Crystal & Space group & System & Functional & Remark & Result & experiment \\
\hline
GeS & - & ultrathin sheet, biaxial in-plane strain ε = +1.2% & PBE & - & IP 5.16 eV & - \\
SiSe$_{2}$ & P-3m1, no. 164 & - & HSE06 & - & calculated lowest direct band-gap energy E$_{dir}$ 1.869 eV & - \\
InGa$_{4}$AlP$_{6}$ & P3m1, no. 156 & - & GFN1-xTB (tight binding) & without LO-TO splitting & highest phonon wavenumber at q = 0 (without LO–TO splitting) 382 cm-1 & - \\
CuZn & R-3m, no. 166 & (0001) plane strained biaxially by +2.25% & PBE & doubtful & strain energy per atom 9.208 meV per atom & - \\
rhombohedral double perovskite Ba$_{2}$BiTaO$_{6}$ & - & ε_[0001] = +2%, uniaxial & PBE0@PBE & - & calculated lowest direct band-gap energy E$_{dir}$ 4.471 eV & Ba2BiTaO6 (R-3): band gap = 3.2 eV (film, 40 nm, optical absorption) \\
MgPdO$_{2}$ & R-3m, no. 166 & - & r2SCAN & - & wavenumber of the lowest-lying optical phonon at the Brillouin zone centre (negative if imaginary) -190.7 cm-1 & - \\
Mg$_{2}$ZnO$_{3}$ & P-3m1, no. 164 & - & r2SCAN & without LO-TO splitting & highest phonon wavenumber at q = 0 (without LO–TO splitting) 635 cm-1 & - \\
In$_{4}$N$_{2}$PSb & Cm, no. 8 & - & LDA & - & calculated VBM–CBM gap 0.00 eV & - \\
Mo & - & - & r2SCAN & - & mean atomic volume 15.7 Å³ per atom & volume = 15.57 Å³/atom (diffraction) \\
PbSi$_{4}$C$_{5}$ & R3m, no. 160 & (0001) plane strained biaxially by -2.4% & PBE & - & mean atomic volume 11.5 Å³ per atom & - \\
Ba$_{3}$SrZr$_{2}$O$_{8}$ & Amm2, no. 38 & ε_[001] = +1.5%, uniaxial & HSE06@PBE & - & calculated lowest direct band-gap energy E$_{dir}$ 5.128 eV & - \\
SbVAs2F2 & P-6m2 & at the lattice parameters of SbNbAs2F2 & PBE+D3(BJ) & - & calculated VBM–CBM gap 0.00 eV & - \\
CsAsF6 & R-3 & - & HSE06@PBE & - & calculated VBM–CBM gap 8.15 eV & - \\
KBiTe2 & R-3m & -0.8% biaxial strain in the (0001) plane & r2SCAN & - & static k value 32.4 & - \\
BaSrHf2Pd4Bi4 & R3m & - & PET-OMat-S (machine-learned potential) & - & bulk modulus 57 GPa & - \\
PtMo$_{3}$Te$_{8}$ & Pmm2, no. 25 & - & optB86b-vdW & - & DOS near E$_{F}$ (about ±0.4 eV) 0.395 states/eV per atom & - \\